First-principles data

Crystal & Symmetry & Method & Average volume per atom [Å³/atom] & observed \\
\hline
Bi2Te3-type diindium tritelluride & R-3m, #166 & HSE06+D3(BJ) & 28.9 & In2Te3 (F-43m): volume = 35.18 Å³/atom (diffraction) \\
FOPr & P4/nmm, #129 & SevenNet-l3i5 (machine-learned potential) & 13.8 & - \\
GeSr2Zn3 & Pmm2, #25 & AM05 & 24.5 & - \\
AuCsTe & Cmcm, #63 & PBEsol+D3(BJ) & 37.0 & AuCsTe (Pmma): volume = 39.55 Å³/atom (diffraction) \\